Computed values

[LDA] orthorhombic (oIII, Pca2_1) ZrO2 with 6.25% of its oxygen sites left vacant without charge compensation, unstressed, Zr32O60 simulation cell, uniform polarization switching through a tetragonal intermediate structure (remark: the same calculation in r2SCAN+rVV10 missed its lab check; probably an upper bound; real films switch at far lower fields): intrinsic E_c from the steepest slope of the path (forward) = 11.9 MV/cm, intrinsic coercive field from the maximum slope of the switching path, backward = 11.9 MV/cm
[r2SCAN with semicore states] amorphous InGaZnO4 (a-InGaZnO4), In atom (bonded to 6 O at 2.09 to 2.37 Å), melt-quench model no. 4, without defects (remark: such values missed their lab check, which had only other elements; a learned potential made the glass): C_Q (e²qQ/h) of ¹¹⁵In = 243 MHz
[LDA] aluminum- and yttrium-doped Pca2_1 Hf0.5Zr0.5O2 with the two dopants on 3.12% and 3.12% of the cation sites respectively and 1.56% of the O sites vacant for charge compensation, zero stress, single Hf15Zr15AlYO63 SQS, homogeneous polarization switching via Pbcm, O ions crossing the cation planes (remark: not checked against measurements): polarisation switching barrier = 131.2 meV per formula unit, end-point energy difference of the switching path (final minus initial) at fixed dopant arrangement = 0.1 meV per formula unit, P_s = ΔP/2 along the c axis = 69.4 μC cm⁻²
[PBEsol ΔSCF on r2SCAN+rVV10 geometries] amorphous Al2O3 with 7.2 OH per nm², Si atom (bonded to 2 H, and to O of the surface) of intact adsorbed SiH2, coverage 0.90 per nm² (remark: its lab check passed, but had no case like this; one small patch, and a learned potential made the glass; the surface is metastable, as it has a lower form; at best metastable, as a reacted form is lower; a bond of the surface opens): E_B(Si 2p3/2) (adsorbate-free surface E_vac = 0, calibrated to one experimental line) = 105.18 eV
[PBEsol] wurtzite-type AlN with zinc substituted on 16.7% and zirconium on 16.7% of the cation sites, (0001) film, biaxial strain ε = -1%, one quasi-random cation arrangement in an Al32Zn8Zr8N48 cell (remark: the same calculation in HSE06 missed its lab check): calculated band-gap energy (counting any defect levels) = 1.81 eV
[r2SCAN] CaPd2Ge2 (No. 139): unit-cell parameter a = 4.296 Å, c-axis length = 10.154 Å; vs experiment: a = 4.322, c = 9.967 Å (ThCr2Si2-type tetragonal, 300 K, powder XRD)
[PBEsol on rescaled r2SCAN geometries] Rh (No. 225), interstitial N (N_i), at 1 bar N2, assuming no compound formation (remark: the same calculation in r2SCAN missed its lab check on heats of solution): base-10 logarithm of the solid solubility of nitrogen at 100 °C in atoms per matrix atom = -25.2, base-10 logarithm of the solid solubility of nitrogen at 400 °C in atoms per matrix atom = -15.9, base-10 logarithm of the solid solubility of nitrogen at 800 °C in atoms per matrix atom = -11.5
[PBEsol (partly with r2SCAN force constants) + T-matrix and Boltzmann transport] monoclinic ZrO2, Sn replacing Zr (SnZr), defect charge q = 0, orientation-averaged (remark: the same calculation in r2SCAN missed its lab check; the host's anharmonic force constants fit less well than usual): κ_L at 300 K with 1 × 10¹⁷ defects/cm³ = 10.7 W/m-K, lattice thermal conductivity κ_L (300 K, 1e18 defects/cm³) = 10.7 W/m-K, lattice thermal conductivity at 300 K for a defect concentration of 1 × 10¹⁹ cm⁻³ = 10.7 W/m-K, phononic thermal conductivity at 300 K with 1 × 10²⁰ defects per cubic centimeter = 10.1 W/m-K, 300 K lattice thermal conductivity at a defect density of 1E21 cm-3 = 7.55 W/m-K
[PBEsol] B1-phase Al0.67Sc0.33N with B occupying 4.17% of cation sites, relaxed lattice parameters and positions (zero stress), one Al30Sc16B2N48 SQS, no configurational averaging (remark: not checked against measurements): a lattice parameter = 4.218 Å
[scalar-relativistic LDA] single gas-phase pair of neutral Si and Zn atoms, lowest-energy state found, with respect to the isolated atoms (remark: not checked against measurements): interaction energy at a separation of 0.5 Å = 813.9 eV, interaction energy at a separation of 0.6 Å = 475.3 eV, interaction energy at a separation of 0.7 Å = 274.7 eV, interaction energy at a separation of 0.8 Å = 159.1 eV, interaction energy at a separation of 0.9 Å = 95.54 eV, interaction energy at a separation of 1 Å = 59.80 eV
[r2SCAN + T-matrix and Boltzmann transport] 4H-SiC (No. 186), Sn replacing C (SnC), 4H host, 1 × 10^20 cm^-3 spin-1/2 defects of charge +1 on hexagonal carbon sites, scattering by free electrons and holes omitted (remark: this method missed its lab check on dopants that give free carriers; the defect's scattering is probably a little low; leaves out scattering by the defect's spin or reorientation; rough, as its electronic state depends on the k-points): 300 K lattice thermal conductivity k_⊥c = 123 W/m-K, c-axis lattice thermal conductivity κ_L at 300 K = 118 W/m-K
[ωB97M-V/C-PCM//B3LYP-D4] Si-Ge bond oxidation in SiGe (modeled as a SiH(GeH3)(SiH3)-GeH3 cluster) by peracetic acid (PAA) in aqueous solution, one-step oxidation pathway at c_etchant = 1 M, model with 3 additional explicit H₂O (remark: this method missed its lab check; ωB97M-V's barriers for Ge and SiGe are far above those from measured etch rates): overall free-energy barrier ΔG‡ (25 °C, largest climb from the reactants or any earlier minimum) = 134.9 kJ mol⁻¹, log10 of the Eyring rate constant per bond (s⁻¹) at 25 °C and 1 M etchant = -10.8
[PBEsol] TiO2 in its rutile form, (111) film at -3% biaxial strain, space group Cm, the ideal rutile cell's axes a ≤ b (remark: not checked against measurements; functionals disagree on how polar it is; undoped rutile TiO2 comes out much too soft): average polar displacement of Ti along a = 0.041 Å, mean Ti polar displacement along the b axis = 0.041 Å, average polar shift of Ti in the c direction = 0.035 Å
[PBEsol] Si0.5Ge0.5(100), with OH on each dimer's Si and H on its Ge, on alternate sides of the row, band of the Si-O stretch of OH bonded to Si (mixed with the motion of the slab's own bonds; bend of OH bonded to Si; the higher in wavenumber of 2 such; one mode per cell), cell area 1.2 nm² (remark: not checked against measurements; one random arrangement of the alloy; rough, from few k-points): integrated IR absorption intensity per cell, summed over both in-plane polarisations = 3.0 km/mol
[LAK on r2SCAN geometries] amorphous In-Ga-Zn-O (In:Ga:Zn = 2:2:1), Ga atom (bonded to 4 O; 3.51 Å from the defect) at interstitial H (charge +1; as a hydroxyl; nearest metals Ga at 2.3 Å, Zn at 2.6 Å, Ga at 2.9 Å, In at 3.1 Å and Ga at 3.2 Å) (remark: such values missed their lab check; a learned potential made the glass; includes a lasting rearrangement of the glass): ⁷¹Ga QCC (C_Q) = -17.0 MHz
[PBEsol ΔSCF on r2SCAN+rVV10 geometries] bare cubic TaN(100), distorted, C atom (bonded to 3 H and N; one of 4 alike) of intact adsorbed SiMe2(NMe2)2, coverage 0.65 per nm² (remark: not checked against measurements; the thin slab distorts; the surface is metastable, as it has a lower form; partly dissociated, with a bond stretched by over 18%; the slab is probably too thin, so it may be 0.4 eV off; the hole is probably overscreened in this small cell): C 1s core-level shift (CLS) referenced to C with 3 H and one N as neighbors in the free SiMe2(NMe2)2 molecule, with the adsorbate-free substrate's work function added = -1.46 eV
[HSE06] V_O with added S near the a-Al2O3/a-InGaZnO4 interface, depth in a-InGaZnO4 = 6.4 Å, relative to interface 1 (remark: one site in one model): net spin moment, q = 0 = 0.00 Bohr magnetons, shortest bond length of the S atom, to Zn, charge state 0 = 2.346 Å, IAO partial charge on S (charge state 0) = -0.48 e
[HSE06] α-quartz SiO2 (No. 154), interstitial H next to As replacing Si (H_i–As_Si), charge +1, spin 1/2, about C1 symmetry, nucleus: O with 1 Si at 1.66 Å and 1 As at 1.71 Å, 1.71 Å from the atom with the most spin (remark: this charge is never the stable one): smallest-magnitude principal value of the ¹⁷O hyperfine tensor = -18.0 MHz, intermediate-magnitude principal value of the ¹⁷O hyperfine tensor = -18.6 MHz, largest-magnitude principal value of the ¹⁷O hyperfine tensor = -78.8 MHz, A_iso^core(¹⁷O) = 15.6 MHz
[r2SCAN+rVV10//rev-vdW-DF2] Ru(dmbd)(CO)3 adsorbed on Ru(0001) precovered with 7.5 O per nm², 1.59 nm² cell, dmbd: 2,3-dimethylbutadiene (remark: the same calculation in rev-vdW-DF2 missed its lab check on clean surfaces; an adsorbed state may be short-lived; a ligand is bound by another atom than usual): adsorption energy relative to that on the clean surface (positive = destabilized) = 1.41 eV
[r2SCAN+rVV10] bare a-HfO2, ligand transfer O* + PCl3 → O-PCl2* + Cl*, which hands Cl to a top Hf atom (originally bonded to 5 O), 1.19 nm² surface cell (remark: one patch of a glass that a learned potential made): ΔE_ZPE for the reaction, from isolated reactants to product = 0.04 eV
[r2SCAN] o-ZrO2 (Pca21) with 6.25 cation % Sr filled layer by layer into adjacent cation planes stacked along [001] and compensating vacancies at 3.12% of the O positions, mechanically free, Zr30Sr2O62 cell, monodomain, long axis as 1, polarization as 3, sign of P taken from the fluorite reference (remark: not checked against measurements; functionals disagree widely): piezoelectric stress coefficient e33 = -0.96 C m⁻²
[rev-vdW-DF2] Si2Cl6(ads) → SiCl2SiCl3(ads) + Cl(ads) on Ni-terminated δ-Ni2Si(100) (axes b < a < c) (remark: not checked against measurements; a pose with a barely broken bond is lower): reaction energy at infinite separation of the adsorbed species = -1.62 eV
[HSE06] 2H-MoSe2, Cr replacing Mo (CrMo) (remark: this method missed its lab check): highest stable charge state = 0.00 e, lowest stable charge state = -1 e
[PBEsol on r2SCAN+rVV10 geometries] Zn in place of Ga at the 180° domain wall on (10-10) in wurtzite GaN, the zigzag inversion boundary IDB*, charge -1, one defect per 99 Å² of wall, wall moving held flat (remark: not checked against measurements): ΔE‡ for motion of the undefected domain wall, same area of wall = 3.305 eV
[rev-vdW-DF2] *AlH3Cl → *AlH3 + *Cl over W(110) (remark: this method puts whole depositions too far uphill): reaction energy at infinite separation of the adsorbed species = -0.03 eV
[ωB97M-V//ωB97X-D3(BJ)] gaseous HfCl⁺, singlet, cation of: hafnium monochloride (remark: spin-contaminated): ΔE_elec(triplet − singlet) = 0.36 eV
[r2SCAN+rVV10] clean Cu(111), reaction MoO2Cl2 → MoO2Cl* + Cl* at a full inhibitor layer of butylphosphonic acid (bound by BuPO3H2 → PC4H10O3* + ½ H2; 5.4 per nm²), 1.48 nm² supercell (remark: not checked against measurements; from a constrained structure, not a true saddle; includes a rearrangement of the surface; the inhibitors move aside, over an unknown barrier; the top may be a constrained point on the way into the layer): E_TS − E(separated reactants) = 1.57 eV, E_TS(inhibited) − E_TS(uninhibited), each at its best site = 2.94 eV
[HSE06 on r2SCAN+rVV10 geometries] boron-doped wurtzite GaN (4.17% of cation sites), (0001) film, biaxial strain ε = -2%, one quasi-random cation arrangement in a Ga46B2N48 cell (remark: this method missed its lab check): calculated band-gap energy (counting any defect levels) = 3.46 eV
[transition-state theory on rev-vdW-DF2//r2SCAN+rVV10] amorphous Si3N4 with 4.3 NH2 and 4.3 NH per 100 Å² of surface, MoCl5 adsorbed on a full inhibitor layer of benzoic acid (bound by PhCOOH + NH2* → C7H5O2* + NH3; 4.3 per nm²), less one molecule per cell,, 1.16 nm² supercell (remark: not checked against measurements; one patch of a glass that a learned potential made; the slab has a lower form; with estimated vibrations): Arrhenius activation energy of molecular desorption at 400 °C = 0.47 eV, log10(k_des/s⁻¹) for molecular desorption at 250 °C = 12.0, log10(k_des/s⁻¹) for molecular desorption at 400 °C = 13.0
[r2SCAN with HSE06 band edges] cubic SrTiO3 (Pm-3m), S on O's site, with the pure elements as reservoirs (remark: not checked against measurements): formation energy ΔE_f with the Fermi level at the center of the bandgap = 4.59 eV, favoured charge state with the Fermi energy at the middle of the band gap = 0.00 e
[rev-vdW-DF2] the reaction H2* → 2 H* on Si-terminated tetragonal MoSi2(112) precovered with 16.9 Si per nm², 1.24 nm² cell (remark: this method missed its lab check on clean surfaces' barriers; the layer has a lower arrangement that the search missed; the surface itself rearranges; counts from the reactant's rearranged layer): apparent activation barrier, referenced to the gas-phase reactant = 0.67 eV, transition-state energy relative to that on the clean surface, both referenced to the gas phase = 0.04 eV
[DD-RSH-CAM] YAl3N4 (No. 8), Mg replacing Y (MgY), ordered alloy (remark: this method missed its lab check): highest stable charge state = 1 e, lowest stable charge state = -1 e